DFT results

crystal & space group & system & theory & remark & result & experimental value \\
\hline
AgAl3As2Te2 & P-4m2 & Zn substituting for Ag, 1 in 4 & HSE06 & - & theoretical widest gap near the Fermi level 1.525 eV; theoretical gap between filled and empty levels 0.000 eV & - \\
RbHgBr3 & C2/m & (001) surface, 10.2 Å film & HSE06 & - & theoretical smallest direct gap 3.717 eV & - \\
CrB-type MnB & - & substitutional Rh on the Mn site, 1 in every 12 substituted & HSE06 & - & density of states within about 0.4 eV of the Fermi level 0.255 states/eV per atom; spin polarisation near the Fermi level -23.12 %; net spin moment of the cell 33.19 μB; largest spin moment on one atom 3.276 μB & - \\
Cd$_5$ZnSeTe$_5$ & Cm & substitutional P on the Te site (site 1 of 5), 1 in every 15 substituted & r2SCAN & - & lattice constant a 16.75 Å; lattice constant b 4.479 Å; lattice constant c 10.76 Å; mean distance from the doped site to its 4 nearest neighbours 2.460 Å; change in volume per atom -1.944 % & - \\
Hf$_4$Ta$_4$TeSe$_3$ & I4mm & - & r2SCAN+D3(BJ) & - & theoretical band gap 0.00 eV & - \\
Bi$_2$Sb$_2$Ga$_2$Te$_9$ & C2/m & - & LDA & doubtful: it includes the strain energy of another functional's geometry & formation energy -0.13 eV/atom & - \\
LiAg$_3$Hg$_2$Si$_2$Se$_8$ & P1 & - & HSE06 & doubtful: it includes the strain energy of another functional's geometry & energy of mixing from Li2HgSiSe4 and Ag2HgSiSe4 in the Pmn21 structure -0.599 meV/atom & - \\
titanium arsenide (Ti$_2$As) & Pnma & (001) surface, 8.1 Å thick film & PBEsol & - & density of states within about 0.2 eV of the Fermi level 1.074 states/eV per atom & - \\
zirconium platinum germanide (ZrPtGe) & Pnma & (001) surface, 15.3 Å thick film & r2SCAN+SOC & - & work function 4.06 eV & - \\
In$_2$Al$_5$As$_6$Sb & R3m & - & r2SCAN & - & formation energy -0.47 eV/atom & - \\
Ag$_4$Al$_3$ intermetallic & R3 & - & HSE06 & - & density of states within about 0.4 eV of the Fermi level 0.256 states/eV per atom & - \\
niobium copper telluride (NbCuTe$_2$) & P2$_1$/m & (010) surface, 7.5 Å thick film & PBEsol & - & ionization energy 4.52 eV & - \\
Sr4Mg4Ga3Sn & Pm & - & PET-OMat-S (machine-learned potential) & - & shear modulus (Hill average) 17.68 GPa; Young's modulus (Hill average) 44.75 GPa; highest zone-centre vibration of the computed cell 217.5 cm⁻¹; energy of mixing from SrMgSn and SrMgGa in the Pnma structure 4.914 meV/atom; Poisson's ratio (Hill average) 0.266; longitudinal speed of sound in a polycrystal 3.833 km/s & - \\
Al$_4$SnSiTe$_2$ & I-4 & - & WC & - & formation energy -0.09 eV/atom & - \\
WSSe & Pmma & - & HSE06+D3(BJ) & - & theoretical smallest direct gap 1.843 eV; hole mass (harmonic mean over directions) 0.689 m_e & WSSe (alloy, P63/mmc): optical gap 1.77 eV (1 layer, micro-photoluminescence peak) \\
Y3Sc2Sb3 & P63/mcm & La substituting for Y, 5.56% La & r2SCAN & - & density of states within about 0.4 eV of the Fermi level 0.772 states/eV per atom & - \\
Sr2RhAuN & P4/mmm & As substituting for N, 1 in 6 & PBEsol & - & density of states within about 0.4 eV of the Fermi level 0.388 states/eV per atom & - \\
gold oxide (Au$_3$O$_4$) & P2$_1$/c & - & SCAN+rVV10 & - & density of states within about 0.4 eV of the Fermi level 0.359 states/eV per atom & - \\
RuCoAl intermetallic & F-43m & neutral vacant Al site, pure-element reservoirs, 24-atom supercell & PET-OMat-S (machine-learned potential) & - & formation energy 0.76 eV & - \\
Ca$_6$SO$_2$Cl$_6$ & P-31m & - & MACE-MPA-0+D3(BJ) (machine-learned potential) & - & volume 22.3 Å³/atom & - \\
Mg2Pd3Sn3 & P63/mcm & Pb substituting for Mg, 1 in 8 & r2SCAN+SOC & doubtful: it includes the strain energy of another functional's geometry & substitution energy 1.58 eV & - \\
W$_3$VS$_7$Se & Pm & - & r2SCAN+D3(BJ) & - & lattice constant a 5.521 Å; lattice constant b 3.187 Å; lattice constant c 12.29 Å & - \\
MoP2 & Cmc21 & Ru substituting for Mo, 1 in 12 & HSE06 & - & density of states within about 0.4 eV of the Fermi level 0.105 states/eV per atom & - \\
scandium indium aluminum nitride (ScIn$_3$AlN$_5$) & Imm2 & (100) surface, 6.9 Å thick film & HSE03 & - & electron affinity 4.08 eV & - \\
Rb2CuAuCl6 & I4/mmm & - & N12-SX & - & theoretical band gap 1.41 eV & - \\
rock-salt InAs & Fm-3m & substitutional N on the As site, 1 in every 16 substituted & r2SCAN & - & lattice constant a 5.657 Å; mean distance from the doped site to its 6 nearest neighbours 2.561 Å; change in volume per atom -1.457 % & - \\
AlBN$_2$ (100) & P-4m2 & 4.2 Å thick film & TASK & - & electron affinity 2.98 eV & - \\
L12 TaCo3 & Pm-3m & Pb substituting for Ta, 1 in 8 & SCAN+rVV10 & - & density of states within about 0.4 eV of the Fermi level 0.821 states/eV per atom & - \\
Y5InAl4 & P4/mmm & (110) surface, 10.1 Å film & SOGGA & doubtful: it includes the strain energy of another functional's geometry & surface energy 1.26 J/m2 & - \\
CaZnGa$_3$ intermetallic & I-4m2 & - & BEEF-vdW & - & density of states within about 0.4 eV of the Fermi level 0.231 states/eV per atom & - \\
CuMnGaSeS$_2$ & P1 & - & HSE06 & not the ground state & net magnetic moment 0.83 μB/atom & - \\
Au$_5$In intermetallic & P2/m & (110) surface, 11.4 Å thick film & HSE06 & - & theoretical band gap 0.00 eV & - \\